Calculated properties

1. Co3Ga (P63/mmc, No. 194): r2SCAN meta-GGA net moment 1.26 μB/atom
2. Ba2LaWO6 (P4/mnc, No. 128): r2SCAN meta-GGA energy of formation -3.02 eV/atom
3. Ga2SiSe (I-42d, No. 122): r2SCAN meta-GGA energy of formation -0.31 eV/atom
4. Bi4O4Se3 (Amm2): HSE06+D3 calculated least direct gap 1.73 eV, density 9.10 g/cm³, energy above competing phases 58 meV/atom
5. M'-YTaO4 (P2/c): HSE06 hybrid DFT calculated band gap 5.70 eV; vs expt.: optical gap 5.1 eV (at an unstated temperature, from absorption and luminescence, on a powder)
6. BaAl2Ge2 (Pnma): r2SCAN+rVV10 shear modulus 40 GPa, Young's modulus 97 GPa
7. Sr2Sn (Pnma, No. 62), temperature: 900, bands: hse06, doping: 20: Boltzmann transport in two models of scattering (r2SCAN's bands fitted to HSE06's, with spin-orbit coupling) two-signed Seebeck coefficient at 900 K 10 μV/K
8. ZrNi4In (F-43m, No. 216): r2SCAN meta-GGA density 9.04 g/cm³, energy above competing phases -11 meV/atom, states at Fermi level 0.78 per eV per atom
9. NaCu3O2 (Ibam, No. 72): HSE06 hybrid DFT lattice thermal conductivity along a at 300 K by the Boltzmann equation in HSE06 4.17 W/(m K), lattice thermal conductivity along b at 300 K by the Boltzmann equation in HSE06 6.76 W/(m K), lattice thermal conductivity along c at 300 K by the Boltzmann equation in HSE06 8.23 W/(m K), free path beyond which half of the heat is carried at 300 K by the Boltzmann equation in HSE06 21.9 nm, mean lattice thermal conductivity with one isotope of each element at 300 K by the Boltzmann equation in HSE06 6.48 W/(m K), share of the heat-carrying phonons' scattering that is by four-phonon collisions at 300 K by the Boltzmann equation in HSE06 15.6 %
10. Li4CaZn2 (Cmmm, No. 65): r2SCAN meta-GGA volume 20.7 Å³/atom
11. Cu2CoTeO6 (I212121, No. 24): r2SCAN+U+rVV10 (remark: without scattering by spins) lattice thermal conductivity along a at 300 K by the Boltzmann equation in r2SCAN+U 2.08 W/(m K), lattice thermal conductivity along b at 300 K by the Boltzmann equation in r2SCAN+U 2.15 W/(m K), lattice thermal conductivity along c at 300 K by the Boltzmann equation in r2SCAN+U 2.03 W/(m K), mean lattice thermal conductivity with one isotope of each element at 300 K by the Boltzmann equation in r2SCAN+U 2.09 W/(m K), lattice thermal conductivity in its best direction at 300 K by the Boltzmann equation in r2SCAN+U 2.15 W/(m K)
12. Mg3Zr3N (Fd-3m, No. 227): r2SCAN meta-GGA energy of formation -0.51 eV/atom
13. Li2HgSiTe4 (I-42m, No. 121): PBEsol, with the gap widened to HSE06's electronic permittivity with the gap widened to HSE06's 7.5, static permittivity with the gap widened to HSE06's 11.8
14. MgInGaTe4 (I-4, No. 82): r2SCAN+rVV10 calculated least direct gap 1.82 eV
15. Mn3Fe (P4/mmm, No. 123): r2SCAN meta-GGA largest atomic moment 3.78 μB, magnetisation 1.10 T, size of the spin polarisation at Fermi level 76 %, lead of parallel spins over the best other order -156 meV per magnetic atom
16. CaMg8Pd4 (I4/mmm): r2SCAN meta-GGA bulk modulus 69 GPa
17. Sc4GeTe3(10-1) surface (P2/c, No. 13): r2SCAN meta-GGA surface energy 0.52 J/m2
18. MgO (Fm-3m): r2SCAN meta-GGA electronic permittivity 3.00, lowest optical vibration 399 cm⁻¹, highest vibration at Γ, with the longitudinal shift 719 cm⁻¹, polar coupling factor 1/ε∞ − 1/ε0 0.231; vs expt.: electronic permittivity 2.95 (square of refractive index)
19. MnNi4 (I4/m, No. 87): r2SCAN meta-GGA density 8.67 g/cm³, energy above competing phases 53 meV/atom, cohesive energy 4.46 eV/atom, states at Fermi level 0.72 per eV per atom
20. chalcopyrite CdSnP2 (I-42d): HSEsol energy of formation -0.15 eV/atom; vs expt.: formation enthalpy -89.8 kJ/mol
21. ScAlCO (R-3m, No. 166), temperature: 300: derived from AMSET without the carriers' screening of phonons (r2SCAN's bands fitted to HSE06's, with spin-orbit coupling), and from the phonons' Boltzmann equation (r2SCAN) peak figure of merit with electrons at 300 K for the calculated lattice 0.0316
22. L21 ScCu2Al: r2SCAN meta-GGA root-mean-square Fermi velocity 6.42 10⁵ m/s, plasma frequency along a 5.16 eV, plasma frequency along b 5.16 eV, plasma frequency along c 5.16 eV
23. KTb2CuTe4 (Cmcm): r2SCAN meta-GGA energy of formation -1.38 eV/atom
24. LiBaYTe3(130) surface (Cmcm, No. 63): r2SCAN meta-GGA surface energy 0.37 J/m2
25. Hf6In2N(100) surface (Fm-3m, No. 225): r2SCAN meta-GGA surface energy 1.74 J/m2
26. Rb2SiAs2 (Ibam): HSE06 hybrid DFT calculated band gap 1.70 eV
27. Ti3Sn(211) surface (Pm-3m, No. 221): r2SCAN+rVV10 surface energy 1.89 J/m2
28. BaPd (Cmcm), (010) surface: r2SCAN meta-GGA surface energy 0.33 J/m2
29. Fe3O2(O2)3 (R-3m, No. 166): r2SCAN+U energy of formation -0.90 eV/atom
30. wurtz-stannite Ag2CdSiS4(120) surface: r2SCAN meta-GGA surface energy 0.26 J/m2
31. Cd4TeSe3 (I-42m, No. 121), temperature: 300, bands: hse06, carriers: electrons, doping: 19: strained cells' stresses (r2SCAN+rVV10) longitudinal modulus, as AMSET was given it 70 GPa
32. CdInSbTe (R3m, No. 160): r2SCAN+rVV10 lattice thermal conductivity in its best direction at 300 K by the Boltzmann equation in r2SCAN 5.54 W/(m K), rise in the lattice thermal conductivity in r2SCAN with dispersion forces at 300 K with one isotope of each element 1.08 %